Relaxed structures from a DFT study of Se on O's site in BaTiO3 (P4mm)

They can include metastable forms and reference structures, such as a clean host or a free molecule. Learned potentials proposed many of the starting structures, and made any amorphous part.

A periodic cell (Ba26O77SeTi26), relaxed in r2SCAN:
130
Lattice="11.9159 3.972 0 0 11.9159 -4.1134 3.972 0 12.3402" pbc="T T T"
Ti 9.903 9.946 -2.16
Ti 1.959 9.943 -2.112
Ti 5.951 9.92 -2.119
Ti 9.879 13.886 -2.12
O 1.979 7.941 -1.99
O 5.96 7.934 -1.988
O 3.977 9.921 -1.986
O 7.944 9.924 -1.989
O 11.905 9.936 -2.012
O 5.952 11.902 -1.985
O 9.914 11.906 -1.988
O 7.937 13.897 -1.981
O 11.901 13.893 -1.987
O 1.976 11.894 -1.827
Se 1.983 1.988 0.048
Ba 7.925 3.962 -0.011
Ba 4.064 4.07 -0.024
Ba 3.953 7.927 -0.014
Ba 7.942 7.931 -0.013
Ba 11.81 8.042 -0.028
Ba 3.988 11.874 0.043
Ba 7.925 11.913 -0.011
Ba 11.913 11.9 -0.017
O 1.978 5.899 0.143
O 5.984 5.978 0.132
O 9.973 5.951 0.127
O 1.976 9.895 0.142
O 5.958 9.903 0.12
O 9.895 9.95 0.128
O 9.919 13.886 0.124
O 5.895 1.986 0.151
Ti 5.896 1.989 2.01
Ti 1.974 5.907 1.992
Ti 9.943 5.949 1.988
Ti 5.968 5.968 1.986
Ti 1.966 9.881 1.977
Ti 5.951 9.912 1.973
Ti 9.906 9.93 1.973
Ti 9.91 13.886 1.977
O 5.956 3.981 2.126
O 9.919 3.966 2.122
O 3.976 5.957 2.12
O 7.951 5.957 2.123
O 1.975 7.934 2.13
O 5.96 7.939 2.12
O 9.923 7.946 2.115
O 3.968 9.912 2.115
O 7.937 9.921 2.12
O 11.899 9.928 2.118
O 5.952 11.899 2.096
O 9.918 11.911 2.122
O 11.908 13.888 2.115
O 3.983 1.982 2.277
O 1.977 3.992 2.28
O 11.888 5.952 2.275
Ti 1.957 1.963 2.389
Ba 7.93 3.971 4.101
Ba 3.96 7.935 4.095
Ba 7.936 7.94 4.1
Ba 3.948 11.875 4.068
Ba 7.944 11.896 4.068
Ba 11.898 11.907 4.093
O 5.966 1.986 4.231
Ba 11.87 3.929 4.159
Ba 3.991 4.004 4.153
O 5.958 5.976 4.236
Ba 11.876 7.97 4.152
O 5.95 9.893 4.198
O 9.917 9.93 4.236
O 9.951 13.896 4.201
O 13.883 13.889 4.231
O 1.966 1.986 4.287
O 9.899 5.959 4.257
O 13.887 9.952 4.261
Ti 5.936 9.953 6.04
Ti 9.875 13.901 6.047
Ti 5.953 1.986 6.085
Ti 5.95 5.985 6.088
Ti 9.908 5.958 6.09
Ti 9.914 9.928 6.078
Ti 13.881 9.944 6.092
O 5.948 11.899 6.064
Ti 13.856 13.882 6.07
O 3.946 1.985 6.223
O 7.947 1.982 6.216
O 5.952 3.987 6.213
O 9.919 3.97 6.233
O 13.884 3.971 6.244
Ti 13.882 5.944 6.221
O 3.961 5.976 6.232
O 7.936 5.971 6.24
O 11.901 5.959 6.239
O 13.883 7.946 6.247
O 5.951 7.955 6.227
O 9.919 7.952 6.237
O 3.962 9.923 6.216
O 7.937 9.928 6.223
O 11.901 9.939 6.237
O 9.925 11.916 6.227
O 13.885 11.923 6.241
O 11.914 13.901 6.228
O 5.95 1.984 8.163
Ba 3.951 4.01 8.182
Ba 7.947 3.993 8.176
Ba 11.891 3.954 8.216
Ba 3.966 7.961 8.213
Ba 7.922 7.96 8.215
Ba 11.894 7.958 8.219
Ba 8.026 11.815 8.216
Ba 11.883 11.935 8.216
Ba 15.781 15.778 8.209
O 5.95 6.002 8.314
O 9.925 5.967 8.342
O 13.861 5.954 8.288
O 13.88 9.947 8.342
O 9.942 9.906 8.366
O 5.948 9.98 8.378
O 13.86 13.877 8.366
Ti 5.926 1.991 9.998
O 3.944 1.985 10.163
O 7.962 1.988 10.18
O 5.949 3.99 10.174
Ti 5.949 5.949 10.157
Ti 9.931 5.969 10.179
Ti 13.902 5.952 10.175
O 9.934 3.975 10.333
O 13.887 3.979 10.328
O 7.944 5.963 10.33
O 11.921 5.956 10.33
O 13.889 7.936 10.323

A periodic cell (Ba26O77SeTi26, charge +2), relaxed in r2SCAN with forces of up to 0.14 eV/Å left:
130
Lattice="11.9159 3.972 0 0 11.9159 -4.1134 3.972 0 12.3402" pbc="T T T"
Ti 1.974 9.713 -2.172
Ti 9.916 9.924 -2.15
Ti 5.971 9.914 -2.112
Ti 9.857 13.879 -2.117
O 1.985 7.901 -2.008
O 5.932 7.934 -1.988
O 7.941 9.92 -1.99
O 11.926 9.892 -1.988
O 3.92 9.973 -1.995
O 5.944 11.903 -1.988
O 9.952 11.903 -1.988
O 7.973 13.898 -1.985
O 11.989 13.948 -1.996
Ba 7.925 3.95 -0.016
Ba 4.074 4.049 0.011
Ba 3.983 7.936 -0.016
Ba 7.939 7.922 -0.02
Ba 11.805 8.017 0.004
Ba 3.999 11.903 0.008
Ba 7.93 11.904 -0.022
Ba 11.896 11.907 -0.02
O 5.902 1.98 0.149
O 1.986 5.922 0.132
O 9.981 5.944 0.125
O 5.982 5.965 0.126
O 5.955 9.907 0.102
O 9.91 9.934 0.113
O 1.984 9.992 0.06
O 9.931 13.887 0.104
Se 2 1.843 0.168
O 1.986 0.507 1.48
Ti 1.968 9.961 1.926
Ti 5.863 1.992 2.007
Ti 9.909 5.949 1.987
Ti 1.97 6.035 1.969
Ti 5.961 5.961 1.977
Ti 5.951 9.91 1.955
Ti 9.903 9.92 1.961
Ti 9.914 13.88 1.957
O 5.992 3.997 2.124
O 9.953 3.981 2.119
O 3.989 5.969 2.116
O 7.977 5.968 2.115
O 5.967 7.941 2.11
O 1.987 7.954 2.08
O 9.918 7.962 2.11
O 3.962 9.912 2.086
O 7.938 9.926 2.101
O 11.92 9.942 2.108
O 5.942 11.898 2.084
O 9.927 11.912 2.104
O 7.95 13.888 2.098
O 11.924 13.89 2.081
O 13.889 15.872 2.127
O 4.008 2.077 2.288
O 1.981 4.068 2.299
O 11.904 6.061 2.316
Ti 1.885 2.255 2.498
Ba 7.951 11.87 4.049
Ba 11.856 3.949 4.131
Ba 7.942 3.968 4.096
Ba 3.968 7.946 4.088
Ba 7.941 7.935 4.093
Ba 3.951 11.846 4.061
Ba 11.896 11.922 4.078
O 5.977 1.983 4.23
Ba 4.027 4.038 4.189
O 5.969 5.968 4.239
Ba 11.832 8.02 4.202
O 5.953 9.881 4.217
O 9.923 9.927 4.229
O 9.948 13.888 4.204
O 13.881 13.874 4.217
O 1.984 1.922 4.287
O 9.902 5.957 4.256
O 13.895 9.969 4.26
Ti 9.884 13.885 6.045
Ti 13.847 13.862 6.047
Ti 5.957 1.974 6.069
Ti 9.915 5.946 6.086
Ti 5.966 5.951 6.081
Ti 5.939 9.881 6.063
Ti 9.921 9.919 6.073
Ti 13.886 9.951 6.087
O 5.948 11.88 6.108
O 3.947 1.976 6.225
O 5.958 3.969 6.218
O 9.933 3.96 6.217
O 11.914 5.949 6.236
O 3.97 5.96 6.244
O 7.938 5.95 6.249
O 5.958 7.918 6.243
O 9.928 7.937 6.238
O 13.892 7.923 6.232
O 3.961 9.898 6.205
O 7.948 9.903 6.213
O 11.911 9.926 6.239
O 9.945 11.897 6.21
O 13.886 11.909 6.241
O 11.91 13.885 6.221
Ti 13.887 5.97 6.276
O 5.949 1.974 8.194
Ba 11.889 3.944 8.215
Ba 3.951 3.98 8.202
Ba 7.965 3.958 8.182
Ba 3.945 7.904 8.201
Ba 7.956 7.901 8.203
Ba 11.895 7.951 8.23
Ba 8.086 11.757 8.172
Ba 11.893 11.921 8.22
Ba 15.732 15.72 8.172
O 13.87 5.943 8.277
O 5.956 9.88 8.329
O 5.958 5.886 8.395
O 9.928 5.945 8.355
O 9.947 9.888 8.373
O 13.889 9.924 8.355
O 13.869 13.86 8.37
Ti 5.941 1.872 9.984
O 3.945 1.943 10.197
O 7.947 1.942 10.202
Ti 5.961 5.824 10.221
Ti 9.942 5.943 10.191
Ti 13.913 5.933 10.193
O 9.925 3.957 10.34
O 13.87 3.967 10.308
O 11.916 5.95 10.332
O 13.896 7.919 10.33
O 5.953 3.857 10.423
O 7.929 5.923 10.356

A periodic cell (Ba26O77SeTi26, charge +4), relaxed in r2SCAN:
130
Lattice="11.9159 3.972 0 0 11.9159 -4.1134 3.972 0 12.3402" pbc="T T T"
Ti 9.825 10.012 -2.279
Ti 5.924 9.94 -2.19
Ti 9.935 13.917 -2.167
Ti 1.977 9.822 -2.145
O 7.926 9.971 -2.052
O 11.874 10.017 -2.089
O 1.987 7.947 -1.994
O 5.965 7.959 -2.022
O 3.99 9.916 -2
O 5.979 11.923 -2.002
O 9.891 11.961 -2.045
O 7.955 13.944 -2.003
O 11.914 13.914 -2.005
O 2.073 11.817 -1.856
Ba 11.534 8.31 -0.206
Ba 7.918 3.982 -0.054
Ba 4.096 4.075 -0.081
Ba 3.972 7.957 -0.028
Ba 7.875 7.98 -0.048
Ba 7.924 11.929 -0.014
Ba 11.859 11.959 -0.035
O 5.933 2.003 0.143
O 1.949 5.968 0.104
O 5.946 5.979 0.135
O 9.91 5.995 0.054
O 9.91 13.909 0.126
O 1.979 9.917 0.15
O 5.975 9.911 0.173
O 9.793 10.05 0.179
Ba 4.117 11.775 0.152
Se 1.493 2.512 0.661
O 12.184 5.912 1.826
O 2.037 3.719 1.859
Ti 9.761 5.99 1.917
Ti 1.916 6.111 1.94
Ti 6.055 1.976 1.977
Ti 5.861 5.952 1.982
Ti 5.952 9.893 2.025
Ti 1.953 9.993 1.981
Ti 9.843 9.99 2.03
Ti 9.889 13.92 1.973
O 5.947 3.987 2.124
O 9.977 4.026 2.088
O 3.942 5.919 2.103
O 7.949 5.965 2.081
O 1.963 7.932 2.107
O 5.942 7.933 2.147
O 9.952 7.921 2.095
O 3.965 9.916 2.146
O 11.927 9.907 2.102
O 5.961 11.917 2.141
O 11.904 13.91 2.114
O 7.931 9.915 2.184
O 9.912 11.929 2.159
O 4.063 1.905 2.264
Ti 2.334 1.627 2.617
Ba 7.943 3.987 4.099
Ba 3.954 7.948 4.104
Ba 7.93 7.94 4.111
Ba 11.886 7.962 4.105
Ba 3.962 11.894 4.118
Ba 7.926 11.924 4.115
Ba 11.876 11.932 4.095
O 5.97 1.991 4.25
Ba 11.857 3.923 4.156
Ba 4.022 4.012 4.168
O 5.952 5.969 4.224
O 9.989 5.964 4.179
O 9.91 9.939 4.213
O 13.89 9.862 4.172
O 9.879 13.922 4.248
O 13.873 13.906 4.209
O 1.962 1.997 4.333
O 5.947 9.951 4.257
Ti 9.933 5.973 6.047
Ti 13.873 9.93 6.041
Ti 13.865 13.881 6.037
Ti 5.963 1.986 6.079
Ti 5.953 5.957 6.072
Ti 5.949 9.906 6.089
Ti 9.909 9.936 6.063
Ti 9.903 13.917 6.074
O 3.953 1.99 6.241
O 7.938 2.002 6.235
O 5.946 3.993 6.216
O 9.924 3.984 6.212
O 13.899 3.973 6.247
O 3.962 5.972 6.199
O 7.953 5.971 6.191
O 11.916 5.963 6.244
O 5.951 7.969 6.228
O 9.922 7.956 6.19
O 13.892 7.951 6.242
O 3.948 9.934 6.206
O 11.897 9.939 6.177
O 7.924 9.953 6.225
O 9.894 11.938 6.219
O 13.876 11.921 6.168
O 11.887 13.915 6.21
Ti 13.903 5.979 6.319
O 5.923 12.007 6.296
Ba 15.785 15.766 8.143
Ba 3.948 4.026 8.197
Ba 7.948 4.011 8.182
Ba 11.874 3.972 8.222
Ba 3.954 7.939 8.168
Ba 7.939 7.938 8.181
Ba 11.874 7.967 8.193
O 13.849 9.986 8.249
Ba 7.964 11.89 8.197
Ba 11.881 11.945 8.15
O 5.94 2.013 8.272
O 5.958 5.96 8.342
O 9.921 5.978 8.322
O 13.904 5.964 8.299
O 9.904 9.949 8.313
O 13.882 13.919 8.331
O 5.949 9.945 8.362
Ti 5.922 2.006 10.049
Ti 9.912 5.992 10.149
Ti 5.937 5.938 10.181
Ti 13.86 5.961 10.227
O 13.825 7.998 10.233
O 9.925 3.996 10.325
O 13.887 4.002 10.308
O 7.941 5.978 10.325
O 11.923 5.972 10.316
O 3.969 2.038 10.373
O 7.864 2.032 10.412
O 5.921 3.988 10.377

A periodic cell (Ba26O77SeTi26, charge +1, atomic moments summing to 0.8 μB), relaxed in r2SCAN with forces of up to 0.15 eV/Å left:
130
Lattice="11.9159 3.972 0 0 11.9159 -4.1134 3.972 0 12.3402" pbc="T T T"
Ti 9.886 9.949 -2.168
Ti 1.941 9.931 -2.134
Ti 5.94 9.926 -2.123
Ti 9.852 13.89 -2.125
O 1.972 7.943 -2
O 5.949 7.934 -1.996
O 3.963 9.927 -1.993
O 7.933 9.92 -1.998
O 11.898 9.931 -2.01
O 5.95 11.898 -1.993
O 9.913 11.907 -1.998
O 7.95 13.899 -1.991
O 11.916 13.901 -1.994
O 1.963 11.937 -1.907
Se 1.983 1.983 0.048
Ba 7.912 3.961 -0.022
Ba 4.073 4.081 -0.027
Ba 3.952 7.946 -0.021
Ba 7.93 7.93 -0.023
Ba 11.768 8.049 -0.029
Ba 3.974 11.877 0.031
Ba 7.914 11.911 -0.023
Ba 11.89 11.913 -0.023
O 5.889 1.99 0.137
O 1.968 5.918 0.12
O 5.969 5.979 0.131
O 9.962 5.953 0.124
O 1.967 9.918 0.128
O 5.95 9.903 0.114
O 9.889 9.944 0.122
O 9.909 13.886 0.118
Ti 5.86 1.991 2.002
Ti 1.957 5.945 1.962
Ti 5.944 5.969 1.985
Ti 9.896 5.95 1.984
Ti 1.947 9.906 1.968
Ti 5.933 9.916 1.962
Ti 9.89 9.928 1.97
Ti 9.887 13.887 1.975
O 5.955 3.99 2.121
O 9.916 3.973 2.121
O 3.965 5.953 2.111
O 7.949 5.964 2.118
O 1.97 7.924 2.108
O 5.95 7.943 2.125
O 9.917 7.946 2.115
O 3.957 9.91 2.111
O 7.928 9.917 2.113
O 11.905 9.919 2.106
O 5.937 11.901 2.088
O 9.909 11.907 2.114
O 11.904 13.886 2.105
O 1.964 3.944 2.18
O 3.995 1.984 2.263
O 11.888 5.954 2.28
Ti 1.885 1.973 2.438
Ba 3.974 4.002 4.142
Ba 7.919 3.969 4.094
Ba 3.946 7.939 4.094
Ba 7.926 7.944 4.1
Ba 3.932 11.87 4.073
Ba 7.929 11.891 4.065
Ba 11.887 11.906 4.083
O 5.959 1.986 4.222
Ba 11.847 3.922 4.159
O 5.947 5.979 4.229
O 9.89 5.958 4.248
Ba 11.855 7.979 4.152
O 5.939 9.925 4.229
O 9.907 9.928 4.227
O 13.881 9.924 4.237
O 9.939 13.895 4.192
O 13.876 13.887 4.22
O 1.963 1.986 4.287
Ti 9.847 13.9 6.04
Ti 5.931 1.979 6.07
Ti 5.938 5.967 6.077
Ti 9.897 5.958 6.082
Ti 5.917 9.921 6.07
Ti 9.905 9.925 6.072
Ti 13.871 9.939 6.076
Ti 13.831 13.881 6.061
O 3.936 1.985 6.219
O 7.933 1.981 6.208
O 5.938 3.991 6.203
O 9.907 3.969 6.225
O 13.876 3.969 6.239
O 3.953 5.975 6.225
O 7.921 5.974 6.232
O 11.894 5.957 6.231
O 9.909 7.949 6.227
O 13.876 7.942 6.242
O 5.943 7.963 6.232
O 3.961 9.934 6.223
O 7.93 9.935 6.225
O 11.895 9.935 6.223
O 9.916 11.915 6.218
O 13.882 11.916 6.221
O 5.935 11.95 6.153
O 11.916 13.901 6.216
Ti 13.87 5.95 6.25
O 5.935 1.988 8.154
Ba 3.932 4.015 8.18
Ba 7.935 3.997 8.172
Ba 11.873 3.952 8.211
Ba 3.944 7.955 8.206
Ba 7.92 7.956 8.211
Ba 11.88 7.965 8.209
Ba 8.034 11.808 8.218
Ba 11.875 11.934 8.204
Ba 15.739 15.775 8.213
O 5.935 5.978 8.335
O 9.914 5.969 8.334
O 13.848 5.956 8.274
O 13.872 9.946 8.337
O 9.93 9.911 8.358
O 5.937 9.97 8.361
O 13.86 13.882 8.355
Ti 5.894 1.988 9.966
O 3.929 1.992 10.164
O 7.951 1.993 10.171
O 5.935 3.96 10.247
Ti 5.93 5.965 10.175
Ti 9.92 5.974 10.169
Ti 13.88 5.953 10.174
O 9.925 3.977 10.324
O 13.878 3.986 10.32
O 7.931 5.964 10.329
O 11.911 5.96 10.321
O 13.876 7.933 10.317

A periodic cell (Ba26O77SeTi26, charge +3, atomic moments summing to 0.8 μB), relaxed in r2SCAN:
130
Lattice="11.9159 3.972 0 0 11.9159 -4.1134 3.972 0 12.3402" pbc="T T T"
Ti 5.955 9.927 -2.152
Ti 9.882 9.918 -2.208
Ti 2.001 9.869 -2.133
Ti 9.943 13.843 -2.132
O 5.945 7.935 -2.007
O 1.98 7.963 -2.002
O 3.975 9.919 -1.994
O 7.928 9.943 -2.02
O 11.886 9.981 -2.047
O 5.974 11.902 -1.993
O 9.907 11.949 -2.005
O 7.957 13.932 -1.983
O 11.908 13.914 -1.999
O 2.069 11.927 -1.84
Ba 7.901 7.954 -0.05
Ba 11.704 8.147 -0.105
Ba 7.911 3.95 -0.047
Ba 4.069 4.061 -0.032
O 9.895 5.958 0.023
Ba 3.951 7.918 -0.026
Ba 7.94 11.893 -0.012
Ba 11.906 11.901 -0.026
O 1.974 5.907 0.128
O 5.957 5.962 0.134
O 1.985 9.899 0.146
O 9.874 9.963 0.143
Ba 4.058 11.796 0.104
O 9.927 13.886 0.119
O 5.928 1.981 0.153
Se 1.763 2.065 0.216
O 5.97 9.893 0.151
O 12.389 5.964 1.48
Ti 9.746 5.953 1.92
Ti 6.042 1.98 1.998
Ti 1.933 5.885 1.975
Ti 5.871 5.946 1.985
Ti 1.953 9.833 1.984
Ti 5.934 9.866 2.001
Ti 9.871 9.966 1.998
Ti 9.911 13.916 1.966
O 5.966 3.978 2.121
O 10.007 4.048 2.092
O 3.996 5.966 2.111
O 7.952 5.955 2.079
O 1.983 7.932 2.115
O 5.976 7.935 2.137
O 10.002 7.868 2.092
O 3.989 9.904 2.136
O 7.967 9.896 2.147
O 11.936 9.902 2.11
O 5.974 11.914 2.123
O 9.929 11.89 2.131
O 7.951 13.895 2.108
O 11.912 13.889 2.115
O 2.072 3.95 2.191
O 4.071 1.962 2.301
Ti 2.276 1.867 2.531
Ba 11.907 3.907 4.146
Ba 7.957 3.971 4.1
Ba 3.963 7.911 4.109
Ba 7.952 7.93 4.107
Ba 11.909 7.961 4.12
Ba 3.954 11.85 4.101
Ba 7.95 11.894 4.102
Ba 11.901 11.892 4.089
O 5.993 1.979 4.242
Ba 4.034 4.018 4.191
O 9.995 5.949 4.166
O 5.969 5.966 4.228
O 5.957 9.923 4.24
O 9.919 9.919 4.221
O 13.892 9.921 4.221
O 9.873 13.892 4.25
O 13.867 13.885 4.209
O 1.926 1.999 4.296
Ti 9.975 5.975 6.05
Ti 13.905 13.812 6.043
Ti 5.993 1.945 6.075
Ti 5.999 5.927 6.084
Ti 5.989 9.879 6.079
Ti 9.951 9.933 6.069
Ti 13.91 9.872 6.072
Ti 9.955 13.902 6.084
O 3.941 1.986 6.22
O 9.923 3.948 6.211
O 5.959 3.993 6.223
O 13.895 3.989 6.243
O 3.951 5.981 6.221
O 7.941 5.957 6.197
O 11.879 5.952 6.229
O 9.91 7.931 6.203
O 5.95 7.97 6.236
O 13.879 7.98 6.237
O 3.915 9.903 6.195
O 7.913 9.938 6.227
O 11.876 9.933 6.207
O 9.884 11.911 6.229
O 13.852 11.938 6.211
O 5.885 11.958 6.199
O 11.845 13.895 6.216
Ti 13.932 5.879 6.321
O 5.952 1.987 8.204
Ba 11.886 3.949 8.222
Ba 3.946 4.001 8.191
Ba 7.96 3.993 8.195
Ba 3.969 7.92 8.198
Ba 7.944 7.931 8.203
Ba 11.893 7.938 8.205
Ba 8.016 11.834 8.22
Ba 11.901 11.911 8.192
Ba 15.733 15.688 8.15
O 5.958 5.972 8.323
O 9.913 5.955 8.326
O 13.861 5.957 8.257
O 9.92 9.916 8.341
O 13.866 9.962 8.304
O 5.948 9.969 8.364
O 13.854 13.882 8.351
Ti 5.916 1.968 9.989
O 3.891 2.002 10.221
Ti 5.954 5.919 10.166
Ti 9.935 5.978 10.162
O 5.895 3.986 10.271
O 9.893 3.957 10.336
O 13.852 3.996 10.303
Ti 13.894 5.903 10.253
O 7.918 5.956 10.331
O 11.882 5.959 10.309
O 13.851 7.989 10.287
O 7.779 2 10.433

A periodic cell (Ba12O35SeTi12, charge +2), relaxed in r2SCAN with forces of up to 0.23 eV/Å left:
60
Lattice="-3.972 -7.944 -4.1134 3.972 -7.944 4.1134 -7.944 3.972 4.1134" pbc="T T T"
Ti -5.863 -5.959 -2.179
O -1.981 -8.014 -1.938
O -4.04 -6.042 -1.926
Ti -1.87 -6.144 -1.709
Ba -0.116 -11.794 -0.069
Ba -3.985 -3.971 -0.06
Ba -3.983 -7.959 -0.04
O -9.938 -5.95 0.038
Ba -7.806 -4.073 -0.036
O -1.997 -2.082 0.011
Ba -0.142 -0.1 -0.015
O -1.947 -13.896 0.066
O -1.976 -9.908 0.08
O -5.943 -5.958 0.08
O -1.982 -5.927 0.101
O -5.994 -1.984 0.112
Ti -6.03 -9.782 1.71
Ti -2.067 -9.92 1.931
Ti -9.939 -5.958 1.921
Ti -5.934 -5.975 1.932
Ti -2.004 -2.009 1.914
O -3.923 -9.858 1.952
O -5.959 -7.899 1.972
O -7.949 -5.958 2.048
Ti -5.946 -2.077 1.96
O 0 -1.991 2.034
O -2.043 -0.034 2.039
O -1.976 -11.906 2.07
O 0.089 -9.988 2.079
O -1.924 -7.915 2.105
O -3.949 -5.962 2.078
Ti -1.955 -5.935 2.122
O -0.001 -5.944 2.084
O -5.92 -3.975 2.084
O -1.982 -3.987 2.066
O 1.944 -3.955 2.052
O -3.988 -2.005 2.057
O -5.963 0.038 2.066
O -7.909 -2.079 2.241
O -5.972 -11.51 2.518
O -1.978 -2.033 4.029
Ba -3.978 0.039 3.998
Se -5.981 -9.918 4.13
Ba 0.015 -7.954 4.074
Ba -3.857 -7.85 4.054
Ba -3.986 -3.972 4.054
Ba 0.028 -3.979 4.086
Ba -7.933 0.008 4.103
O -5.935 -5.956 4.172
O -1.978 -5.864 4.191
Ba -7.905 -4.032 4.151
O -5.973 -1.968 4.182
O -5.968 -8.388 5.692
Ti -5.97 -5.829 6.026
Ti -5.943 -1.906 6.021
O -4.008 -1.891 6.012
Ti -1.966 -6.082 6.144
O -3.972 -5.966 6.188
O -0.082 -5.898 6.179
O -5.948 -3.982 6.168

A periodic cell (Ba12O35SeTi12, charge +4), relaxed in r2SCAN with forces of up to 0.28 eV/Å left:
60
Lattice="-3.972 -7.944 -4.1134 3.972 -7.944 4.1134 -7.944 3.972 4.1134" pbc="T T T"
Ti -5.934 -6.016 -2.212
O -1.961 -11.873 -2.028
O -3.89 -9.902 -2.041
O -5.96 -7.888 -2.02
O -3.883 -5.843 -1.963
Ti -1.92 -5.726 -1.636
Ba -3.959 -7.886 -0.092
Ba -0.094 -11.835 -0.046
O -1.976 -9.814 0.001
Ba -7.714 -4.051 -0.047
Ba -4.055 -3.931 0.001
Ba -0.362 -0.389 -0.039
O -1.909 -13.922 0.068
O -5.91 -5.965 0.139
O -1.966 -5.959 0.132
Ba 0.022 -3.981 0.1
O -2.132 -2.12 0.143
O -5.974 -1.968 0.171
O -9.937 -3.566 1.476
Ti -5.928 -9.719 1.712
Ti -2.043 -9.919 1.87
Ti -9.948 -6.096 1.928
O -1.967 -11.814 2.019
O 0.014 -9.915 2.041
O -7.851 -9.841 1.999
O -3.966 -9.85 2
Ti -5.974 -5.927 1.976
Ti -2.114 -2.113 2.001
Ti -5.989 -2.045 2.003
O -3.965 -13.827 2.055
O -5.924 -7.909 2.09
O -1.957 -7.9 2.132
O -7.947 -5.881 2.073
O -3.936 -5.945 2.138
O 0.074 -5.942 2.126
O -5.939 -3.961 2.141
O -1.97 -3.979 2.142
O -9.876 0.042 2.103
O -5.927 0.008 2.106
Ti -2.045 -5.994 2.245
O -3.986 -1.992 2.157
O -7.943 -1.93 2.189
O -5.95 -11.475 2.752
Ba -3.962 -7.958 4.121
Ba -0.03 -7.968 4.099
Ba -7.927 -3.957 4.127
Ba -4.001 -3.99 4.138
Ba 0.042 -4.003 4.085
O -1.94 -2.01 4.067
Ba -3.963 0.022 4.056
O -5.945 1.942 4.128
Se -6.381 -10.433 4.181
O -5.972 -5.987 4.181
O -1.966 -5.914 4.195
O -5.951 -1.971 4.238
Ti -6.071 -5.964 5.998
Ti -5.974 -2.053 6.076
Ti -1.998 -6.143 6.216
O -3.889 -5.956 6.156
O -5.967 -3.998 6.155

A periodic cell (Ba12O35SeTi12, charge +4), relaxed in HSE06:
60
Lattice="-3.972 -7.944 -4.1134 3.972 -7.944 4.1134 -7.944 3.972 4.1134" pbc="T T T"
O -3.677 -5.994 -2.287
Ti -6.128 -5.944 -2.231
O -3.944 -9.889 -2.097
O -5.915 -7.916 -2.075
O -1.878 -8.048 -1.923
Ti -1.598 -6.338 -1.525
Ba -0.417 -11.549 -0.193
Ba -7.917 -4.013 -0.059
O -5.965 -9.92 0.033
Ba -4.043 -7.979 -0.006
O -9.958 -5.908 0.013
Ba -3.981 -4.009 -0.05
O -1.989 -13.852 0.085
O -5.89 -5.973 0.093
O -1.963 -2.062 0.06
Ba 0.106 -8.063 0.166
O -1.946 -6.015 0.193
O -5.963 -2.01 0.152
O -2.135 -9.826 0.262
Ti -6.046 -9.954 1.801
Ti -10.05 -5.971 1.789
Ti -6.035 -6.046 1.911
Ti -5.845 -2.132 1.95
Ti -2.005 -2.015 1.883
O -9.838 -0.275 1.924
O -7.9 -5.931 1.997
O -3.953 -13.873 2.064
O -1.977 -11.929 2.117
O 0.085 -9.986 2.115
Ti -2.137 -9.908 2.053
O -5.926 -7.918 2.11
O -3.865 -5.961 2.121
O 0.093 -5.962 2.107
O -5.869 -3.965 2.099
O -1.939 -3.951 2.089
O -3.937 -1.982 2.062
O -5.941 0.084 2.086
O -5.969 -11.786 2.152
O -7.901 -9.859 2.168
O -4.013 -9.886 2.231
O -1.937 -7.933 2.206
Ti -2.044 -5.964 2.163
O -7.824 -2.101 2.255
Ba 3.851 -8.009 3.988
Ba -3.972 -0.006 4.015
Ba -0.002 -7.964 4.083
Ba -3.871 -7.867 4.061
Ba -3.985 -3.987 4.077
Ba -0.06 -3.959 4.074
Ba -7.917 -0.017 4.116
O -5.963 -6.002 4.245
O -1.977 -5.922 4.184
O -5.897 -1.995 4.259
Se -6.459 -9.343 4.811
Ti -2.078 -6.042 6.086
Ti -6.014 -5.869 6.05
Ti -6.001 -1.939 6.052
O -6.008 0.067 6.104
O -3.946 -5.999 6.192
O -5.931 -4.021 6.193

A periodic cell (Ba12O35SeTi12, charge +3, net moment 1 μB), relaxed in HSE06 with forces of up to 0.17 eV/Å left:
60
Lattice="-3.972 -7.944 -4.1134 3.972 -7.944 4.1134 -7.944 3.972 4.1134" pbc="T T T"
O -3.423 -5.952 -2.692
Ti -6.182 -5.956 -2.229
O -2.004 -11.776 -2.047
O -3.945 -9.852 -2.048
O -5.902 -7.867 -2.032
O -1.883 -4.003 -1.899
O -1.865 -7.909 -1.848
Ti -1.664 -6.072 -1.577
Ba -0.254 -11.733 -0.125
Ba -3.988 -7.972 0.01
Ba -7.837 -4.066 -0.018
Ba -3.987 -3.972 0.01
O -2.025 -13.875 0.077
Ba 0.068 -8.071 0.108
O -5.882 -5.974 0.108
O -9.939 -5.849 0.085
Ba 0.053 -3.936 0.079
O -2.01 -2.01 0.146
O -2.064 -9.906 0.231
O -2.021 -5.967 0.177
O -5.983 -1.998 0.178
Ti -6.103 -9.973 1.739
Ti -5.999 -6.069 1.928
Ti -10.005 -5.934 1.894
Ti 1.895 -10.104 1.961
Ti -2.111 -9.903 2.022
Ti -5.889 -2.092 1.99
Ti -2.03 -1.99 1.962
O -3.981 -13.861 2.073
O -1.922 -11.991 2.134
O -5.982 -11.819 2.067
O 0.042 -9.991 2.132
O -5.937 -7.946 2.051
O 1.964 -7.905 2.082
O -3.906 -5.969 2.138
O -7.869 -5.925 2.054
O -0.003 -5.938 2.104
O -1.979 -3.959 2.118
O -5.903 -3.939 2.116
O -3.958 -1.951 2.109
O -5.945 0.111 2.104
O -4.01 -9.93 2.202
O -1.969 -7.97 2.173
Ti -2.023 -5.925 2.17
O -7.836 -1.988 2.307
Ba 3.755 -8.092 3.983
Ba -0.018 -3.949 4.05
Ba -0.028 -7.981 4.068
Ba -3.872 -7.864 4.11
Ba -4.051 -4.02 4.09
O -1.984 -1.967 4.081
Ba -4.032 0.017 4.064
O -1.984 -5.925 4.181
O -5.957 -1.97 4.24
Se -6.14 -9.87 4.314
O -5.968 -6.054 4.269
Ti -6.023 -2.068 6.041
Ti -2.092 -5.999 6.093
O -3.987 -1.942 6.1
O -3.932 -5.945 6.188
